First-principles data

Crystal  Space group  Case  Method  Result  experiment
Tl₂Pd₃S₂  R3̄m  -  r2SCAN  net magnetization 0.00 μ_B/atom  -
CuLaBaSe₃  Pnma  (0 1 2) slab  r2SCAN+rVV10  γ_surf 0.68 J m-2  -
Al₃Sr₃N₅  P1̄  -  r2SCAN  atomic volume 14.7 Å³ per atom  -
Li₂O  P4₂/mnm  -  r2SCAN  atomic volume 9.3 Å³ per atom  Li2O (Fm-3m): volume = 8.26 Å³/atom (diffraction)